Computed values

trigonal ordered ZnSe0.5Te0.5 [P3m1]; PET-OMat-S (machine-learned potential); energy of formation -0.57 eV/atom
rhombohedral LaYLuAlO6 [R3], 1 + 1 superlattice; HSE06@PBE; calculated band gap 5.93 eV
Ti3AlC [Pm-3m]; DFT (PBE) (remark: doubtful: it includes the strain energy of another functional's geometry); energy of formation -0.62 eV/atom
PbGeSe2Te, sheet; DFT-LDA; density of states within about 0.2 eV of the Fermi level 0.802 states/eV per atom
Cd4TeSSe2 [P3m1], 2 + 2 superlattice; MACE-MPA-0 (machine-learned potential); volume 30.8 Å³/atom
hexagonal Cu2ScAlO4 [P-6m2], 2 + 2 superlattice; DFT (PBEsol); mean electron mass 0.66 m_e
ordered In0.5Ga0.5Se0.5Te0.5, sheet; HSE06@PBE (remark: doubtful); electron affinity 3.39 eV
monoclinic ordered In0.25Ga0.25Al0.5N [Pm], 1 + 1 superlattice; DFT (PBEsol); hole mass (harmonic mean over directions) 0.637 m_e
trigonal PdPtBiSn [P3m1], 3 + 3 superlattice; PET-OMAD-S (machine-learned potential); volume 21.1 Å³/atom
trigonal HfMoCN [P-3m1], 2 + 2 superlattice; PET-OMAD-S (machine-learned potential); volume 11.1 Å³/atom
monoclinic ordered Mg0.5Cd0.5Cl2 [C2/m]; PBE+D3; mean electron mass 0.42 m_e
orthorhombic ordered ScTa0.5Nb0.5RuFe [Pma2], 2 + 2 superlattice; DFT (PBEsol); energy of formation -0.37 eV/atom
marcasite-type RuSb2; DFT (PBE); volume 21.8 Å³/atom; vs experimental value: volume = 21.05 Å³/atom (diffraction)
hexagonal ordered Ta0.5Nb0.5C [P-6m2]; MACE-MPA-0 (machine-learned potential); energy of formation -0.23 eV/atom
hexagonal GeC [P-6m2]; hybrid DFT (HSE06); calculated band gap 2.16 eV
tetragonal Ag2Li4BiSb [P4/mmm], 1 + 1 superlattice; DFT-LDA (remark: doubtful: the cells may differ in a second way, such as a distortion that only some of them made, so their differences needn't come from the stated change); density of states within about 0.4 eV of the Fermi level 0.173 states/eV per atom
TaNbCN [Pm]; MACE-MPA-0 (machine-learned potential); volume 11.3 Å³/atom
ordered GaSe0.5S0.5, sheet, two layers, parallel, S over Ga; rSCAN (remark: doubtful); electron affinity 3.71 eV
tetragonal YCu2SiGe [I4mm]; DFT (PBE); energy of formation -0.55 eV/atom
LaPd2Ge2 [I4/mmm]; PET-OMat-S (machine-learned potential); energy of formation -0.86 eV/atom
trigonal ordered Al0.5In0.5BN2 [P3m1], 3 + 3 superlattice; MACE-MPA-0 (machine-learned potential); energy of formation -0.40 eV/atom
trigonal HfCrN2 [P-3m1]; DFT-LDA; net moment 0.58 μB/atom
trigonal ordered HgTe0.25S0.25Se0.5 [P3m1], 1 + 1 superlattice; DFT (r2SCAN) (remark: doubtful: it includes the strain energy of another functional's geometry); energy of formation -0.23 eV/atom
trigonal ordered Cd0.25Mg0.25Zn0.5Se0.5S0.5 [P3m1], 4 + 4 superlattice; PET-OMat-S+D3(BJ) (machine-learned potential); volume 23.2 Å³/atom
trigonal MgSn2Br6 [P-31m]; PBEsol+D3(BJ); hole mass (harmonic mean over directions) 0.460 m_e
monoclinic OsAsP [P2/m], 1 + 1 superlattice; DFT (PBEsol); hole mass (harmonic mean over directions) 0.303 m_e; highest zone-centre vibration of the computed cell 473.8 cm⁻¹
Bi2SeTe2, sheet, two layers, parallel, Te over Te; DFT-LDA; calculated band gap 0.51 eV
Mo2TeSSe2 [R3m], 1 + 1 superlattice; DFT-LDA; bulk modulus 54 GPa
tetragonal ordered Cd0.5Mg0.25Zn0.25O [P-4m2], 1 + 1 superlattice; DFT (PBEsol); bulk modulus 117 GPa
Pb2CGe [R3m]; DFT (PBEsol); density of states within about 0.4 eV of the Fermi level 0.269 states/eV per atom
rhombohedral Fe2Co2PdPtNi2 [R3m], 1 + 1 superlattice; DFT (r2SCAN) (remark: doubtful: it includes the strain energy of another functional's geometry); energy of formation 0.03 eV/atom
MgVAsP [P-6m2], 2 + 2 superlattice; DFT (r2SCAN) (remark: doubtful: it includes the strain energy of another functional's geometry); energy of formation -0.53 eV/atom